According to rSCAN, Fe5ZnO8 (space group F-43m) has a magnetic moment of 1.0 μB/atom. As measured, Zn0.5Fe2.5O4 (alloy, spinel, Fd-3m) has a saturation moment per atom of 0.829 μB.
According to WC, NbTiO4 (space group P-4m2) (remark: doubtful: it includes the strain energy of another functional's geometry) has a formation energy of -2.7 eV/atom.
At the DFT (PBEsol) level, SnMg2SiN4 (space group I-4) (-0.75% (100) biaxial strain) shows a calculated band gap of 2.1 eV.
At the rev-vdW-DF2 level, Sn3HfO8 (space group Pmmm) (+2.25% shear deformation between [100] and [001]) shows a hole mass (harmonic mean over directions) of 1.661 m_e.
According to revPBE+D3(BJ), Ge3Si3N8 (space group R3) has a calculated band gap of 3.1 eV.
According to DFT (PBE), rubidium chloride (RbCl) (space group P6_3/mmc) has a lowest optical phonon at the zone centre (negative if imaginary) of 42.34 cm⁻¹.
According to DFT-LDA, Heusler InNi2Ti (-0.75% (001) biaxial strain) has a density of states within about 0.2 eV of the Fermi level of 0.836 states/eV per atom, a mean Fermi velocity of 2.797 10⁵ m/s, an energy relative to the unstrained cell of 0.478 meV/atom and a mean in-plane stress, positive in tension of -0.974 GPa.
According to DFT (PBE), ZnSnF6 (space group Pm) (-4.5% biaxial strain in the (100) plane) has a volume of 13 Å³/atom. In experiments on unstrained ZnSnF6 (R-3), the volume is 13.55 Å³/atom (diffraction).
At the r2SCAN meta-GGA level, CoPt3GeSi3 (space group Pm) (-1% (001) biaxial strain) shows a density of states within about 0.2 eV of the Fermi level of 0.272 states/eV per atom, an energy relative to the unstrained cell of 3.037 meV/atom and a mean in-plane stress, positive in tension of -3.276 GPa.
At the DFT (PBE) level, SnCuAg2 (space group P3m1) (pressurized to 5 GPa) shows a volume of 18 Å³/atom.
At the DFT (PBEsol) level, an ultrathin sheet of Sc2SeTe2 shows a lattice constant a of 3.941 Å, a mean distance to the nearest neighbour of 2.810 Å and a height between the outermost atoms of 6.631 Å.
According to DFT (PBEsol), pyrochlore cadmium pyrotantalate (+2% [110] uniaxial strain) has a volume of 13 Å³/atom. Experimentally, unstrained Cd2Ta2O7 (Fd-3m) has a volume of 12.71 Å³/atom (diffraction).